PBEsol gives SnS2 [P42/mnm] a formation enthalpy of -0.3 eV atom⁻¹. When SnS2 (P-3m1) is measured, the formation enthalpy is -153.5 kJ/mol (298 K). LDA predicts that Pd3Ni3GeSi2 [P-6] (remark: doubtful: it includes the strain energy of another functional's geometry) has a formation enthalpy of -0.6 eV atom⁻¹. MACE-MPA-0 (machine-learned potential) predicts that silica [Pnma] has a formation enthalpy of -2.8 eV atom⁻¹. In the lab, SiO2 (P3121) shows a formation enthalpy of -910.9 kJ/mol, or -3.147 eV/atom (298 K, Kubaschewski thermochemical tables). PBE+U gives KMnHfF7 [Cmcm] a formation enthalpy of -3.7 eV atom⁻¹. PBEsol predicts that Pb2BiNbO6 [P4/mmm] has a formation enthalpy of -1.5 eV atom⁻¹. PBE gives Fe4Co2PtNi [Amm2] (remark: doubtful: it includes the strain energy of another functional's geometry) a formation enthalpy of 0.0 eV atom⁻¹. PBE gives HfZrTi2Si4 [Pm] a formation enthalpy of -0.8 eV atom⁻¹. PBE+U predicts that Li5CrNi4O10 [R-3m] has a formation enthalpy of -1.7 eV atom⁻¹. SevenNet-l3i5 (machine-learned potential) gives AuZn3SbO6 [R-3c] a formation enthalpy of -1.0 eV atom⁻¹. PBE gives Cd4Mg3SeTe6 [R3m] a formation enthalpy of -0.6 eV atom⁻¹. r2SCAN gives Sn4S5Se3 [Cm] (Cm order with 50% unlike pairs) (remark: doubtful: it includes the strain energy of another functional's geometry) a formation enthalpy of -0.4 eV atom⁻¹. PET-OMAD-S (machine-learned potential) predicts that InB2N2As [Cm] has a formation enthalpy of -0.1 eV atom⁻¹. PBEsol predicts that Sc5B2N7 [C2/m] has a formation enthalpy of -1.3 eV atom⁻¹. PBE predicts that ordered AgTa0.5Nb0.5O3 [R3] has a formation enthalpy of -1.9 eV atom⁻¹. r2SCAN predicts that In4NAs2Sb [Pmm2] has a formation enthalpy of -0.1 eV atom⁻¹. LDA gives PbGeO2 [P4/nmm] a formation enthalpy of -1.2 eV atom⁻¹. PBE predicts that Tm6Co2In [Immm] has a formation enthalpy of -0.3 eV atom⁻¹. r2SCAN predicts that Al8P7Sb [R3m] (remark: doubtful: it includes the strain energy of another functional's geometry) has a formation enthalpy of -0.6 eV atom⁻¹. PBEsol gives molybdenum phosphide [F-43m] a formation enthalpy of 0.3 eV atom⁻¹. PBE gives Ba2HfSnSe6 [P-3m1] (remark: doubtful: it includes the strain energy of another functional's geometry) a formation enthalpy of -1.3 eV atom⁻¹. PBE gives ordered TiSi0.75Ge0.25 [P2/m] a formation enthalpy of -0.5 eV atom⁻¹. LDA predicts that InB5N6 [P-62m] (remark: doubtful: it includes the strain energy of another functional's geometry) has a formation enthalpy of -1.1 eV atom⁻¹. rev-vdW-DF2 gives NaAgSe [P4/nmm] a formation enthalpy of -0.5 eV atom⁻¹. LDA predicts that BeCd2HgSe4 [Pmm2] (remark: doubtful: it includes the strain energy of another functional's geometry) has a formation enthalpy of -0.5 eV atom⁻¹.